First-principles data

| Formula | Symmetry | Case | Method | Volume [Å^3/atom] | measured |
|---|---|---|---|---|---|
| Sc2ZrS4 (scandium zirconium sulfide) | Cmmm | - | r²SCAN-L | 19.7 | - |
| Ba2AsTaO6 | Fm-3m | - | SevenNet-0+D3(BJ) (machine-learned potential) | 14.4 | - |
| InBi2SbSe6 | Pm | - | DFT (PBEsol) | 28.5 | - |
| ordered Mg0.2Zn0.8S | R3m | - | HSE06 hybrid DFT | 20.5 | - |
| KCaSb (potassium calcium antimonide) | P4/nmm | - | DFT (PBEsol) | 38.0 | - |
| wurtzite-stannite Cu2MgSiS4 | - | (001) plane strained biaxially by +1% | DFT (PBEsol) | 18.5 | unstrained Cu2MgSiS4 (Pmn21): volume 18.83 Å³/atom (293 K, diffraction) |
| rhombohedral graphite (carbon) | - | uniaxially strained by +1% along [11-20] | GFN1-xTB (tight binding) | 8.6 | unstrained C (R-3m): volume 8.74 Å³/atom (diffraction) |
| Sn2Sc6SiTe3 | C2/m | at 1 GPa | r2SCAN meta-GGA | 24.6 | - |
| Ga2In2N3As | Pm | - | DFT (PBEsol) | 15.7 | - |
| Nb3B4 | Immm | -0.8% biaxial strain in the (100) plane | MACE-MPA-0 (machine-learned potential) | 10.5 | unstrained Nb3B4 (Immm): volume 10.97 Å³/atom (diffraction) |
| AlGa3O4F4 | P3m1 | - | r²SCAN+D3(BJ) | 11.2 | - |
| Nb-Ru-Ir-Co compound NbRuIrCo | Pmmm | - | HSE06 hybrid DFT | 13.5 | - |
| SrOs2O6 | P-31m | +1% biaxial strain in the (0001) plane | r2SCAN meta-GGA | 14.0 | - |
| Ni-Ga-Al compound Ni2Ga2Al | P-3m1 | (0001) plane strained biaxially by -1% | r2SCAN meta-GGA | 13.3 | - |
| ZnTi2N MAX phase | - | uniaxially strained by +2.4% along [1-100] | HSE06 hybrid DFT | 13.2 | - |
| Mg-Ti-Ir compound MgTi2Ir3 | P4/mmm | - | DFT (PBEsol) | 14.8 | - |
| Zr-Ni-Ru compound Zr4NiRu | I422 | - | DFT (PBEsol) | 18.6 | - |
| Mg-Sc-In compound MgSc2In | Fm-3m | - | MS-PBEl | 22.8 | - |
| BiLa6AsO12 | R-3 | - | SevenNet-l3i5 (machine-learned potential) | 17.5 | - |
| Cs3F2Br | P-3m1 | (10-10) plane strained biaxially by -1.5% | PET-OMat-S (machine-learned potential) | 34.1 | - |
| Ti-Cu-Al compound Ti3CuAl2 | Pm | - | DFT (PBEsol) | 15.3 | - |
| NbTi3C2N2 | P4mm | - | DFT (PBEsol) | 9.9 | - |
| ZrPd2O6 | P-31m | - | SevenNet-l3i5 (machine-learned potential) | 11.9 | - |
| AgAlS2 (silver aluminum disulfide) | P3m1 | (0001) plane strained biaxially by +1.5% | PET-MAD-S 1.6 (machine-learned potential) | 18.8 | unstrained AgAlS2 (P3m1): volume 18.14 Å³/atom (diffraction) |
| ordered Mg0.2Cd0.6Zn0.2Te | R3m | - | SOGGA | 32.4 | - |
| ScZr3N (scandium zirconium nitride) | Pm-3m | - | DFT-LDA | 18.0 | - |
| NiAs-type SnIr | - | (11-20) plane strained biaxially by +1.5% | optB88-vdW | 20.1 | unstrained SnIr (P63/mmc): volume 19.05 Å³/atom (diffraction) |
| Zr2TiZn | P4/mmm | - | HSE06 hybrid DFT | 19.7 | - |
| SnCa3Ge2Te6 | P1 | - | DFT (PBEsol) | 30.1 | - |
| MgCd2Te3 | Cmc21 | - | MACE-MPA-0 (machine-learned potential) | 36.2 | - |
| ZrTeS4 | P2/m | - | HSE06+D3(BJ) | 22.2 | - |
| Ni2YSiP | Fmm2 | - | DFT (PBEsol) | 14.0 | - |